DFT results

Within HSE06@PBE, RbAuC2N2 (R-3) (+0.8% biaxial strain in the (0001) plane) is found to have a calculated energy gap of 4.30 eV.
Within r2SCAN+D3(BJ), K2ZnH2Br2 (P4/mmm) is found to have a calculated energy gap of 1.24 eV.
VFeP2S6 (C2) (under 2 GPa) was studied in DFT (r2SCAN), where its calculated energy gap equals 0.96 eV.
Within DFT (PBEsol), LiMnVF6 (P4_2nm) ((110) biaxial strain, ε∥ = -2.25%, ε⊥ = 0) is found to have a calculated energy gap of 0.00 eV.
As measured, unstrained BiOCl (P4/nmm) has a band gap of 3.29 eV (powder, optical absorption edge). Within GW (G0W0@PBE), tetragonal BiOCl (+4.5% uniaxial deformation along [110]) is found to have a calculated energy gap of 3.27 eV.
Nb2WMoO8 (C2/m) was studied in DFT (PBEsol), where its calculated energy gap equals 0.00 eV.
K2CuF4 (C2/m) (at the lattice parameters of K2AgF4) was studied in optB88-vdW, where its calculated energy gap equals 0.20 eV.
Within AM05, YTlO3 (R32) is found to have a calculated energy gap of 1.12 eV.